Simulation summary

Crystal  Space group  Case  experiment  Theory  Remark  Calculated energy gap [eV]
ordered Mg$_{0.25}$Hg$_{0.75}$S  R3m  -  -  OFR2  doubtful: the gap is so narrow that the bands may be crossed or inverted  0.1
Ba2YNbO6  Fm-3m  -  band gap 3.8 eV (powder, diffuse reflectance)  GW (G0W0@PBEsol)  -  4.5
GaCr$_3$C$_2$  P6$_3$/mmc  -  -  PBEsol  -  0.0
ordered KSbTe$_{0.5}$Se$_{1.5}$  P1  keeping the Rb$_2$Sb$_2$TeSe$_3$ lattice  -  r2SCAN  -  1.5